compound & space group & experimental value & method & result \\
\hline
α-zinc phosphide & P4$_2$/nmc & refractive index 3.3 (near-infrared optical measurement) & r2SCAN shifted to the HSE06 gap & refractive index n (λ → ∞) 3.25; ε$_∞$ 10.6; n(589 nm) 3.83; long-wavelength birefringence 0.022; Δn at 589 nm 0.025; energy at which direct absorption first reaches 1 per micrometre 2.07 eV \\
KHg2PdF8 & P-1 & - & r2SCAN & formation energy -1.80 eV per atom \\
BaPt3GeP & Cmcm & - & r2SCAN & formation energy -0.81 eV per atom \\
Ti$_6$BiSb & Amm2 & - & r2SCAN & cell volume per atom 18.2 A^3/atom \\
Y$_3$Co$_2$Ge$_4$ & C2/m & - & r2SCAN & modulus of elasticity in shear 60.1 GPa; E-modulus 150 GPa; Poisson's ratio (μ) 0.24; crystallographic density D$_x$ 6.62 g/cm^3; hydrostatic bulk modulus 97.2 GPa; universal anisotropy index (5G_V/G$_R$ + K$_V$/K$_R$ − 6) 0.49 \\
NdIrH$_6$ & R$\bar{3}$m & - & r2SCAN & formation energy -0.56 eV per atom \\
Tl$_3$Mn$_2$Cl$_7$ & I4/mmm & - & r2SCAN+U+rVV10 & nearest-neighbour Mn–Cl distance 2.48 angstrom; nearest-neighbour Tl–Cl distance 3.12 angstrom \\
hafnium titanate & P2/c & HfTiO4 (orthorhombic, Pbcn): refractive index 2.2 (film, at 550 nm, annealed, XPS Hf:Ti 0.38:0.62) & r2SCAN shifted to the HSE06 gap & refractive index (589 nm, 15° from c) 2.23; RI at 589 nm (along b) 2.24; principal refractive index at 589 nm (22° from a) 2.37 \\
Ba$_3$MgPtO$_6$ & R$\bar{3}$c & - & r2SCAN & modulus of elasticity in shear 52.1 GPa; E-modulus 135 GPa; Poisson's ratio (μ) 0.29; crystallographic density D$_x$ 7.14 g/cm^3; hydrostatic bulk modulus 109 GPa; universal anisotropy index (5G_V/G$_R$ + K$_V$/K$_R$ − 6) 0.32 \\
Cs$_2$RuBr$_5$Cl & I4mm & - & r2SCAN+rVV10 & formation energy -1.28 eV per atom \\
Ba$_3$Rh$_2$Zn$_4$ & C2/m & - & r2SCAN & Ba-5d N(E$_F$) per eV per Ba atom 0.75; Rh-4d N(E$_F$) per eV per Rh atom 0.41; Zn-3d N(E$_F$) per eV per Zn atom 0.008 \\
TaPd$_5$Pt$_2$ & Pbam & - & r2SCAN & mean atoms-in-molecules (AIM) charge on Ta 1.78 e; mean atoms-in-molecules (AIM) charge on Pd -0.14 e; mean atoms-in-molecules (AIM) charge on Pt -0.55 e \\
SrFeF$_6$ & P$\bar{1}$ & - & r2SCAN+U & modulus of elasticity in shear 14.8 GPa; E-modulus 38.0 GPa; Poisson's ratio (μ) 0.29; crystallographic density D$_x$ 4.24 g/cm^3; hydrostatic bulk modulus 9.8 GPa; universal anisotropy index (5G_V/G$_R$ + K$_V$/K$_R$ − 6) 29 \\
HgMnGa$_4$S$_8$ & P$\bar{4}$ & - & r2SCAN & in-plane (ab) electron effective mass 0.28 m0; electron effective mass along the c axis 0.32 m0 \\
FeCoSi & P6$_3$/mmc & - & r2SCAN & formation energy -0.25 eV per atom \\
C$_{10}$H$_{14}$B$_2$Cl$_4$N$_2$O$_4$Pt & P$\bar{1}$ & - & r2SCAN+rVV10 & energy separation ΔE to the next valence band 0.01 eV \\
SrLaPd4Si4 & P4/mmm & - & r2SCAN & mean atoms-in-molecules (AIM) charge on Sr 1.39 e; mean atoms-in-molecules (AIM) charge on La 1.59 e; mean atoms-in-molecules (AIM) charge on Pd -0.75 e; mean atoms-in-molecules (AIM) charge on Si 0.01 e \\
TaRhPt$_2$ & I4/mmm & - & r2SCAN & ε$_2$ at 3 eV excluding the intraband (Drude) term 33; ε$_2$ at 5 eV excluding the intraband (Drude) term 10 \\
YNi4As2 & P42/mnm & - & r2SCAN & 450 nm reflectance 43 %; 550 nm reflectance 47 %; 633 nm reflectance 53 %; 650 nm reflectance 53 % \\
MgIr$_3$Al$_2$ & P4/mmm & - & r2SCAN & plasma frequency 6.13 eV; square root of the mean-square Fermi velocity 11.0 ×10⁵ m/s; bulk resistivity × electron mean free path 14.6 ×10⁻¹⁶ Ω m²; lowest plasma frequency ω$_p$ 5.50 eV; maximum plasma frequency 6.43 eV; best-axis ρλ 13.2 ×10⁻¹⁶ Ω m² \\
Li₂Pb₂CuB₄O₁₀ & C2/c & - & r2SCAN & formation energy -2.13 eV per atom \\
Ti$_4$AgC$_3$ & P6$_3$/mmc & - & r2SCAN & 450 nm reflectance 45 %; 550 nm reflectance 46 %; 633 nm reflectance 49 %; 650 nm reflectance 50 % \\
CuFeF$_5$ & P$\bar{1}$ & - & r2SCAN+U & 3d-projected electron count per Cu site in the occupied bands 9.1; occupied Cu 3d band center relative to the valence band maximum -2.13 eV; 3d-projected electron count per Fe site in the occupied bands 5.5; occupied Fe 3d band center relative to the valence band maximum -4.97 eV; 2p-projected electron count per F site in the occupied bands 5.7; occupied F 2p band center relative to the valence band maximum -2.27 eV \\
MgMn$_2$(BO$_3$)$_2$ & R3 & - & r2SCAN+U & in-plane (ab) electron effective mass 0.53 m0; electron effective mass along the c axis 0.46 m0 \\